Calculated properties

PBEsol predicts that Ti4Mo4C3N in I4mm has an atomic volume of 12.0 Å³/atom.
HSE06 predicts that Sr4Sb3AsH4 in #8 has a theoretical VBM–CBM gap of 0.78 eV.
HSE06 gives RbIrTe2 in P63/mmc a theoretical VBM–CBM gap of 1.46 eV.
r2SCAN+D3(BJ) predicts that K3AuO2 in #72 has a low-frequency dielectric constant of 7.8.
HSE06 gives TiTaN in #123 a theoretical VBM–CBM gap of 0.00 eV.
PET-MAD-S 1.6 (machine-learned potential) gives Ba2CaNbO6 in #12 (-4.5% uniaxial strain along [100], other dimensions held) (remark: without LO-TO splitting) a highest optical phonon frequency at Γ of 791 1/cm.
GLLB-SC predicts that zinc metagermanate in #38 (+3% uniaxial strain along [010]) has a theoretical E_g^dir of 3.385 eV.
WC gives Y2ZnAl in #225 a N(E) within ~0.2 eV of E_F of 0.642 states/eV per atom and a mean magnitude of the group velocity on the Fermi surface of 3.611 10⁵ m/s.
EAM (force field) gives PdNi2Al in #123 (-1% uniaxial strain along [001]) an atomic volume of 13.5 Å³/atom.
r2SCAN predicts that Ta2V3Nb in #166 has a theoretical VBM–CBM gap of 0.00 eV.
Experimentally, BP (F-43m) has a smallest direct gap of 4.25 eV (film, photo- and electroreflectance). HSE06 gives wurtzite BP in P63mc (+0.8% uniaxial strain along [0001]) a theoretical E_g^dir of 3.711 eV.
SevenNet-l3i5 (machine-learned potential) gives TaAlCu4 in #216 an atomic volume of 13.3 Å³/atom.
HSE06 predicts that calcium peroxide in #15 (-1.5% biaxial strain in the (001) plane) has a theoretical E_g^dir of 5.211 eV.
r2SCAN predicts that SrCuPb in I41md (on the lattice of SrCuGe) (remark: without LO-TO splitting) has a highest optical phonon frequency at Γ of 254 1/cm.
optB86b-vdW gives GaBiTeSe in Cm (remark: doubtful: it includes the strain energy of another functional's geometry) a ΔH_f of -0.28 eV per atom.
HSE06 predicts that Sr6Te2S3Se in #5 has a hole effective mass m_h* harmonically averaged over directions of 0.485 m0 and an enthalpy of mixing ΔH_mix from the C2/m end members Sr6S5Se and Sr6Te5Se of 38.95 meV/atom.